DFT results

compound  space group  observed  theory  remark  average volume per atom [Å^3/atom]
CsLi2Sb  Pmmn  -  HSE06  -  31.8
La6InGe2  P-62m  -  PET-OMAD-S (machine-learned potential)  -  29.5
P  P-3m1  P (Cmce): volume = 19.03 Å³/atom (293 K, diffraction)  LDA  -  17.8
Ni4Au2Cu2Ag  Cm  -  PBEsol  -  12.8
BaSrO4  Cmmm  -  r²SCAN+D3(BJ)  -  15.2
SbSe2  C2/m  -  HSE06+D3  -  27.5
Hg8S6TeSe  Cm  -  r2SCAN  -  27.5
Pb4O2SBr2  C2/m  -  rVV10  -  26.2
SiGe7  Cm  -  r2SCAN  -  22.4
Zr5TiSi4  P4/m  -  r2SCAN  -  18.2
PbCdBr2I2  C2/m  -  PET-MAD-S 1.6+D3(BJ) (machine-learned potential)  -  35.7
RuOsTe4  P2/m  -  PBEsol  -  22.6
BaPt4Si4  I4/m  -  r2SCAN  -  18.5
RuSbAs  P2_1/c  -  r2SCAN  -  19.1
Rb2TiSb2  Ibam  -  PET-OMat-S (machine-learned potential)  -  41.6
Ag3NbSe3Te  R3m  -  MACE-MPA-0 (machine-learned potential)  -  31.5
BaTiBi3  P6_3/mmc  -  r2SCAN  -  32.0
Pt8Ga  I4/mmm  -  PET-OMat-S (machine-learned potential)  -  15.5
CoNiB2  Amm2  -  PBEsol  -  7.7
Sm2O3  P-3m1  Sm2O3 (C2/m): volume = 14.97 Å³/atom (diffraction)  PBEsol  -  14.0
SrMg5In2  Immm  -  PBEsol  doubtful: it relaxed to a cell whose proportions differ from the given one's by over 8%  26.0
CdGeN2  Pna2_1  -  SevenNet-0 (machine-learned potential)  -  13.6
Y6NiSiGe  P-6  -  PBEsol  -  23.8
Co4V2Si3Ge  Amm2  -  HSE06  doubtful: the cells may be in different spin or electronic states, so their differences needn't come from the stated change  12.9
Al2BP2As  I-4m2  -  r2SCAN  -  18.1
Cr3NAs  I4/mcm  volume = 11.59 Å³/atom (diffraction)  PBEsol  doubtful  10.9
Ta2MoOs  Fm-3m  -  SevenNet-l3i5 (machine-learned potential)  -  16.5
In3Te  P4/mmm  -  SevenNet-l3i5 (machine-learned potential)  -  29.3
Hf5Zr3Pt2Cu2  Cm  -  MACE-MPA-0 (machine-learned potential)  -  19.4
In3Au2SbP4  Cm  -  MACE-MPA-0 (machine-learned potential)  -  21.1
orthorhombic CsPbCl3  Pnma  CsPbCl3 (Pm-3m): volume = 35.22 Å³/atom (diffraction)  PET-MAD-S 1.6 (machine-learned potential)  -  33.8
Nb3B2  P4/mbm  -  PET-OMat-S (machine-learned potential)  -  12.9